{"compound": "CaRbCO3F", "space_group": "P-6m2, no. 187", "method": "SevenNet-0 (machine-learned potential)", "V/N [Å^3/atom]": 15.7, "observed": "CaRbCO3F (P-62m): volume 15.51 Å³/atom (293 K, diffraction)"}
{"compound": "In2GaBNP3", "space_group": "P1", "method": "r²SCAN", "V/N [Å^3/atom]": 17.5}
{"compound": "CdAlPd4Ca4", "space_group": "Pmmm, no. 47", "method": "GGA-PBEsol", "remark": "doubtful", "density of electronic states g(E) within roughly 0.2 eV on either side of the Fermi level [states/eV per atom]": 0.395}
{"compound": "Pt7Co", "space_group": "Fm-3m, no. 225", "method": "TM", "remark": "doubtful: it includes the strain energy of another functional's geometry", "ΔH_f [eV atom⁻¹]": -0.04}
{"compound": "AgKC2", "space_group": "P42/mmc, no. 131", "method": "mBJ", "harmonic average of the effective mass of holes over crystal directions [m_0]": 2.027}
{"compound": "TlCdN3O6", "space_group": "R3, no. 146", "method": "vdW-DF-cx", "harmonic average of the effective mass of holes over crystal directions [m_0]": 1.528}
{"compound": "Pt2CuZn", "space_group": "Cmmm", "method": "GGA-PBEsol", "V/N [Å^3/atom]": 13.6}
{"compound": "MnRuGe", "space_group": "P63/mmc", "system": "on the lattice of MnCoGe", "method": "HSE", "magnetization M [μ_B/atom]": 1.21}
{"compound": "RhCu3", "space_group": "I4/mmm", "system": "+1.2% shear strain between [100] and [001]", "method": "LDA", "density of electronic states g(E) within roughly 0.2 eV on either side of the Fermi level [states/eV per atom]": 0.674, "Fermi velocity averaged over the Fermi surface [10⁵ m/s]": 2.227}
{"compound": "Al2CuNi3", "space_group": "P3m1, no. 156", "method": "HSE", "ΔH_f [eV atom⁻¹]": -0.16}
{"compound": "Pt2ZrSe6", "space_group": "C2/m, no. 12", "system": "(001) biaxial strain, ε = +2.4%", "method": "TM", "calculated energy gap [eV]": 0.52}
{"compound": "ZnRb2F2I2", "space_group": "I4/mmm, no. 139", "method": "GGA-PBEsol", "effective mass of electrons [m_0]": 0.38}
{"compound": "ZnCd2S2Se", "space_group": "Imm2, no. 44", "method": "vdW-DF", "effective mass of electrons [m_0]": 0.11}
{"compound": "MoSe2", "space_group": "P-6m2, no. 187", "method": "LDA", "effective mass of electrons [m_0]": 0.57, "observed": "MoSe2 (P63/mmc): electron mass 0.8 m_e (monolayer)"}
{"compound": "Cu3AsSe4", "space_group": "Amm2, no. 38", "method": "HSE", "density of electronic states g(E) within roughly 0.4 eV on either side of the Fermi level [states/eV per atom]": 0.389}
{"compound": "MgZr2Mo", "space_group": "P4/mmm", "method": "GGA-PBEsol", "density of electronic states g(E) within roughly 0.2 eV on either side of the Fermi level [states/eV per atom]": 0.937, "Fermi velocity averaged over the Fermi surface [10⁵ m/s]": 3.318}
{"compound": "TiFe2Ga", "space_group": "Fm-3m", "system": "-1.5% biaxial strain in the (001) plane", "method": "r²SCAN", "ρ_calc [g/cm³]": 7.979, "mean nearest-neighbour (NN) spacing [Å]": 2.494, "shortest Ti nearest-neighbour distance [Å]": 2.494, "maximum distance from Ti to its first-shell neighbors [Å]": 2.494, "ε_⊥ (normal to the (001) plane) [%]": -1.346}
{"compound": "ordered Hg0.75Zn0.25Te", "space_group": "Amm2, no. 38", "method": "r²SCAN", "V/N [Å^3/atom]": 33.6}
{"compound": "CoRh4Ru3", "space_group": "Amm2, no. 38", "method": "GGA-PBEsol", "ΔH_f [eV atom⁻¹]": 0.08}
{"compound": "Rh2CuAl3", "space_group": "P4/mmm", "method": "LDA", "calculated energy gap [eV]": 0.00}
{"compound": "Ga2ZnIr2Co2Fe", "space_group": "P4mm, no. 99", "method": "GGA-PBEsol", "density of electronic states g(E) within roughly 0.4 eV on either side of the Fermi level [states/eV per atom]": 0.470, "electron spin polarization in an energy window around E_F [%]": -9.79, "max. atomic spin moment m_s [Bohr magnetons]": 2.856}
{"compound": "Ni3Sb2", "space_group": "Ibam, no. 72", "system": "(001) biaxial strain, ε = +1%", "method": "HSE", "calculated energy gap [eV]": 0.00}
{"compound": "MnFe5GeGa", "space_group": "Amm2, no. 38", "system": "+1% uniaxial deformation along [010]", "method": "GGA-PBEsol", "maximum distance from Fe to its first-shell neighbors [Å]": 2.660, "mean ε_trans [%]": -0.324}
{"compound": "HgTlSbBr6", "space_group": "P312, no. 149", "method": "GGA-PBEsol", "Debye temperature from elastic wave velocities [K]": 94.60}